At the DFT-LDA level, NiGeS3 (P-31m) shows a theoretical E_gap of 0.00 eV.

At the GGA-PBEsol level, Zn3SeTe2 (C222) (+0.75% biaxial strain in the (001) plane) shows an average volume per atom of 23.5 A^3/atom.

At the RPA@PBEsol level, orthorhombic OsB2 (Pmmn) (remark: doubtful: it includes the strain energy of another functional's geometry) shows a heat of formation of -0.19 eV per atom.

According to vdW-DF-cx, CrCdSi4O10 (P4/ncc) has a net magnetic moment μ of 0.25 μB/atom.

In the lab, unstrained ZnS (phase not stated) shows an electron mass of 0.28 m_e (at Γ). At the optB88-vdW level, 4H-ZnS (shear strain of +1.8% between the [0001] and [1-100] directions) shows an electron band mass of 0.16 mₑ.

At the HSE level, Ge9Si (I-4) shows a heat of formation of 0.00 eV per atom.

According to r²SCAN, ThCu2Sb2 (P-3m1) has a C33 of 129.0 GPa, a C44 of 5.90 GPa and a VRH Poisson's ratio of 0.375.

According to GFN1-xTB (tight binding), SnAg8 (I4/mmm) has a VRH shear modulus G of 28.21 GPa, a VRH Young's modulus of 78.82 GPa, a C11 of 174.7 GPa, a C12 of 95.66 GPa, a C13 of 113.2 GPa and a C33 of 154.2 GPa.

In the lab, unstrained CrVO4 (Cmcm) shows an ordered moment of 2.1 μB (for Cr, 4.2 K). At the HSE level, CrVO4 (C2/m) (on the lattice of NiVO4) shows a largest local spin magnetic moment μ_spin of 2.444 μB.

At the rMS-RPBEl level, TlSc2RbSe4 (P-6m2) (same cell size and shape as RbY2TlSe4) shows an electron band mass of 1.13 mₑ.

Experimentally, GaS (3-layer polytype, R-3m) has a band gap of 2.55 eV (film, room-temperature photoluminescence). According to B3PW91, GaS (R-3m) (+2.4% strain applied along the [11-20] axis) has a theoretical E_gap of 2.70 eV.

According to r²SCAN, Zn4Cd2Sc8AlMg (P2/m) has an average volume per atom of 20.1 A^3/atom.

According to r²SCAN+rVV10, SnTl2F2Cl4 (C2/m) has an average volume per atom of 24.2 A^3/atom.

According to GW (G0W0 from PBEsol), Ga3In5Se7S (P3m1) (+0.8% biaxial strain parallel to (0001)) has a theoretical E_gap of 1.12 eV.

According to MACE-MPA-0 (machine-learned potential), AlCoRuZr (F-43m) has a longitudinal wave velocity of the polycrystalline aggregate of 6.292 km/s, a transverse acoustic velocity v_T in polycrystalline form of 3.487 km/s and an elastic Debye temperature θ_D of 471.1 K.

According to GGA-PBEsol, Zn3HgSe2Te2 (Pmm2) has a ρ_calc of 6.313 g cm⁻³, a mean nearest-neighbour (NN) spacing of 2.550 Å, an a of 4.213 Å, a b-axis length of 4.234 Å, a c-axis lattice parameter of 11.94 Å and an avg. NN distance at the Hg site (4 neighbors) of 2.718 Å.

At the EAM (force field) level, Ni3Pd3Co4 (P3m1) (-2% strain applied along the [11-20] axis) shows an average volume per atom of 12.3 A^3/atom.

At the r²SCAN level, TiSc2Ge (Cmcm) shows a longitudinal wave velocity of the polycrystalline aggregate of 5.728 km/s, a transverse acoustic velocity v_T in polycrystalline form of 3.244 km/s and an elastic Debye temperature θ_D of 399.7 K.

At the SevenNet-0 (machine-learned potential) level, Sc3InO (Pm-3m) shows a VRH shear modulus G of 40.55 GPa, a VRH Young's modulus of 106.6 GPa, a C11 of 171.9 GPa, a C12 of 58.02 GPa, a C44 of 32.21 GPa and a VRH Poisson's ratio of 0.315.

According to HSE, TaSTe (F-43m) has a theoretical E_gap of 0.00 eV.

At the MACE-MPA-0 (machine-learned potential) level, VNb2Mn3 (I4/mmm) shows a C44 of 58.47 GPa, a VRH Poisson's ratio of 0.354, a longitudinal wave velocity of the polycrystalline aggregate of 6.477 km/s, a transverse acoustic velocity v_T in polycrystalline form of 3.082 km/s and an elastic Debye temperature θ_D of 431.6 K.

At the GGA-PBEsol level, Pb2CdS2Se (Imm2) (+2.25% shear strain between [001] and [100]) shows a theoretical E_gap of 0.31 eV.

According to r²SCAN+D3(BJ), MoW2ZrSe3S5 (Pm) (-0.5% strain applied along the [100] axis) has a largest Zr–ligand distance in the first coordination shell of 2.680 Å and an average lateral strain of 0.102 %.

At the GGA-PBEsol level, scheelite-type VLuO4 ((001) plane strained biaxially by +1.6%, remaining dimensions unchanged) shows an E(ε) − E(0) of 6.303 meV/atom and an average in-plane stress (tensile positive) of 5.876 GPa.